Calculated properties

Within DFT (r2SCAN), ordered Ba0.2Ca0.8Te [C2/m] is found to have a lowest zone-centre optic mode frequency (negative when imaginary) of 54.49 cm⁻¹.

Si2N2O [Cmc21] (-1.5% biaxial strain in the (010) plane) was studied in B3PW91, where its calculated Eg^dir equals 7.274 eV.

Within PET-MAD-S 1.6 (machine-learned potential), Ba2SrPbS4 [P2/m] (remark: without LO-TO splitting) is found to have a highest-frequency Γ mode without LO–TO splitting of 240 cm⁻¹.

HgInPTe [R3m] (+1.5% biaxial strain in the (10-10) plane) was studied in DFT (LDA), where its mean atomic volume equals 29 Å³/atom.

MgSc2O4 [R3m] (on the lattice of MgGa2O4) was studied in DFT (r2SCAN), where its calculated bandgap equals 4.7 eV.

Rb2CuF5 [P4/mmm] was studied in r2SCAN+rVV10 (remark: not the ground state), where its net spin moment equals 0.2 Bohr magnetons per atom.

Within MN15-L, InB3As4 [R3m] (at 10 GPa) is found to have a calculated bandgap of 0.0 eV.

AgHg2GaTe4 [I-42m] (+2.4% biaxial strain in the (001) plane) was studied in BEEF-vdW (remark: without LO-TO splitting), where its highest-frequency Γ mode without LO–TO splitting equals 170 cm⁻¹.

CaIn2TiO6 [R3] (at 6 GPa) was studied in DFT (r2SCAN), where its lowest zone-centre optic mode frequency (negative when imaginary) equals 135.0 cm⁻¹, its orientationally averaged electronic relative permittivity εr,∞ equals 4.511, its orientationally averaged refractive index in the long-wavelength limit equals 2.124 and its refractive index difference ne − no equals -0.084.

Ce3GaN [Pm-3m] was studied in DFT-PBEsol, where its DOS within ~0.2 eV of EF equals 1.990 states/eV per atom, its spin polarisation near the Fermi level equals 31.57 %, its Voigt–Reuss–Hill shear modulus equals 49.28 GPa, its aggregate Young's modulus Y (VRH) equals 123.0 GPa, its elastic stiffness coefficient c11 equals 176.4 GPa and its elastic stiffness coefficient c12 equals 34.16 GPa.

YTiB4 [Immm] (on the lattice of YZrB4) was studied in vdW-DF-cx, where its calculated bandgap equals 0.0 eV.

Within hybrid DFT (HSE06), Si2CSn [Fmm2] (+3.6% biaxial strain in the (001) plane) is found to have a calculated bandgap of 0.2 eV.

Within hybrid DFT (HSE06), Zn4SSe2Te [C2/m] is found to have a mean atomic volume of 20 Å³/atom.

Within HSE06+D3, epsilon-indium monoselenide [P-6m2] (+1.12% shear strain between [1-100] and [0001]) (remark: without LO-TO splitting) is found to have a highest-frequency Γ mode without LO–TO splitting of 230 cm⁻¹. In the lab, unstrained InSe (P-6m2) shows a highest zone-centre phonon of 226 cm⁻¹ (Raman scattering).

Within DFT (r2SCAN), ordered Al2Se2.5S0.5 [P1] is found to have an effective mass of electrons of 0.26 m₀.

Within r2SCAN-L, IrPt3 [Pmmm] is found to have a heat of formation of 0.1 eV/atom.

CoNiAl2 [P4/mmm] was studied in DFT (LDA), where its heat of formation equals -0.7 eV/atom.

Within r2SCAN+rVV10, NbRh2 [Cmcm] is found to have a mean atomic volume of 15 Å³/atom.

Within DFT-PBEsol, ordered Sr0.5Ca0.5O [I41/amd] is found to have a calculated Eg^dir of 3.345 eV.

SrN3Br [P21/m] was studied in DFT-PBEsol (remark: doubtful), where its hole effective mass (harmonic mean over directions) equals 1.061 m₀.

PtAgCu2 [I4/mmm] was studied in hybrid DFT (HSE06), where its calculated bandgap equals 0.0 eV.

Within optB88-vdW, TiNi2Si [Fm-3m] is found to have a calculated bandgap of 0.0 eV.

Within DFT (r2SCAN), Pt5Pd [Cmmm] (+3% shear strain between [001] and [100]) is found to have a mean NN distance of 2.739 Å, a shortest Pt–X distance (X in the first shell) of 2.739 Å and a longest Pt–X distance (X = first-shell neighbor) of 2.822 Å.

Within MACE-MPA-0 (machine-learned potential), ordered Sn0.6Si0.3Ge0.1 [R3m] (+0.5% uniaxial strain along [11-20]) (remark: without LO-TO splitting) is found to have a highest-frequency Γ mode without LO–TO splitting of 300 cm⁻¹.